Simulation summary

According to DFT (r2SCAN), SnAl₂Cu₇ (Amm2, No. 38) has a formation energy of -0.11 eV atom⁻¹. According to DFT (r2SCAN), MgLiCl₃ (R3c, No. 161) has a net magnetic moment μ of 0.00 μB/atom. At the time-dependent LDA level, Zr₂HfUN₄ (R3m, No. 160) shows an energy loss at the strongest EEL peak by time-dependent density functional theory of 41.0 eV. At the phonons alone in PBEsol, at 300 K level, Li4PdH4 (I4/mmm) shows an electron mean free path λ (300 K) of 29.7 nm. At the r2SCAN+rVV10 level, ZnCu₃CsTe₃ (R3m, No. 160) shows a formation energy of -0.28 eV atom⁻¹. At the DFT (r2SCAN) level, SnTi (P6/mmm, No. 191) shows a mean atomic volume of 22.7 Å3/atom. According to r2SCAN+rVV10, GaF (P4/nmm) has a theoretical density of 4.86 g/cm3, a decomposition energy ΔEd (compound minus competing phases) of 314 meV/atom, a cohesive energy (E_coh) of 3.61 eV atom⁻¹ and a total density of states (TDOS) at EF of 0.05 per eV per atom. At the r2SCAN+rVV10 level, CuNa₂CsO₂ (I4/mmm, No. 139) shows a formation energy of -1.25 eV atom⁻¹. At the r2SCAN+rVV10 level, YOTeI (P4/nmm, No. 129) shows a mean atomic volume of 26.6 Å3/atom. At the DFT (r2SCAN) level, Lu₂RbF₇ (Cccm, No. 66) (remark: without LO-TO splitting) shows a highest Γ-point phonon frequency of 568 cm⁻¹. At the DFT (r2SCAN) level, RuYGeSb (Immm, No. 71) shows a formation energy of -0.62 eV atom⁻¹. At the DFT (r2SCAN) level, ThIrIn5 (P4/mmm) shows a net magnetic moment μ of 0.00 μB/atom. At the r2SCAN with independent particles and HSE06's gap, at long wavelengths level, silver ditungstate (Ag₂W₂O₇) (P-1, No. 2) shows an independent-particle birefringence Δn in the long-wavelength limit of 0.106 and a zero-frequency IPA refractive index n(0) of 2.19. According to DFT (r2SCAN), HgCuSI (Pna2₁, No. 33) has a mean atomic volume of 26.5 Å3/atom. Experimentally, it has a volume of 26.11 Å³/atom (diffraction). According to vdW-DF3-opt2, OsLu₂I₂ (R-3m, No. 166) has a theoretical density of 9.04 g/cm3 and a total density of states (TDOS) at EF of 0.38 per eV per atom. According to at 0 K, r2SCAN, Ba2(CN2)F2 (Fmm2) has a largest clamped electro-optic coefficient of 7.44 pm/V, a clamped n³r along the optimal direction of 46.3 pm/V and a maximum ratio of clamped n³r to the dielectric constant in the field direction of 5.62 pm/V.